Computed values

At the PW91 level, ZnScInO4 (11-20) (R3m) (5.1-Å-thick slab) shows a valence band maximum below the vacuum level of 5.3 eV.

At the DFT (PBE) level, aluminium nitride (10-10) (10.8-Å-thick slab) shows a valence band maximum below the vacuum level of 5.6 eV. Experiment gives AlN (P63mc) an ionisation energy of 9.5 eV (air-exposed epitaxial film, unchanged after sputter and anneal, synchrotron ARUPS).

According to PBE+D3(BJ), the (100) surface of SrCa2F6 (I4/mmm) (3.9 Å film) has a valence band maximum below the vacuum level of 7.2 eV.

According to BLYP, the (100) surface of SnSi3 (Pmn21) (4.0 Å film, hydrogen-capped) has a valence band maximum below the vacuum level of 4.8 eV.

At the DFT-LDA level, barium tellurite (001) (P2_1/m) (6.8-Å-thick slab) shows a valence band maximum below the vacuum level of 5.4 eV.

According to DFT (PBE), ilmenite-type nickel titanium trioxide (0001) (13.8-Å-thick slab) has a valence band maximum below the vacuum level of 6.9 eV.

According to DFT (PBEsol), a 2D sheet of HfSSe has a valence band maximum below the vacuum level of 5.7 eV.

According to DFT-LDA, a 2D sheet of 1T-platinum(IV) selenide (thickness 1 layer) has a valence band maximum below the vacuum level of 5.8 eV.

According to DFT (PBE), the (010) surface of Ga3AlP3As (Cm) (7.9 Å film) has a valence band maximum below the vacuum level of 5.4 eV.

At the DFT (PBE) level, Al3Ga2InSb6 (10-10) (P31m) (20.0-Å-thick slab) shows a valence band maximum below the vacuum level of 4.6 eV.

At the PBE+D3(BJ) level, the (110) surface of zinc-blende InP (F-43m) (12.5 Å film) shows a valence band maximum below the vacuum level of 5.2 eV. Measurements on the (110) surface of InP (F-43m) find an ionisation energy of 5.85 eV ((110) face, photoemission).

According to PBE+D3(BJ), a sheet of Ga2TeSe (P63mc) (2 layers) (remark: doubtful) has a valence band maximum below the vacuum level of 4.8 eV.

According to revPBE, a sheet of TlH has a valence band maximum below the vacuum level of 4.1 eV.

At the r2SCAN meta-GGA level, potassium metaantimonate (11-20) (R-3) (5.5-Å-thick slab) shows a valence band maximum below the vacuum level of 6.4 eV.

According to optB86b-vdW, a sheet of PbHgTe2 (R3m) (2 layers) (remark: doubtful) has a valence band maximum below the vacuum level of 5.2 eV.

At the PBE+D3(BJ) level, a sheet of 3R-MoS2 (R3m) (3 layers) (remark: doubtful) shows a valence band maximum below the vacuum level of 5.3 eV. As measured, MoS2 (2H monolayer, P63/mmc) has an ionisation energy of 6.02 eV (monolayer, UPS).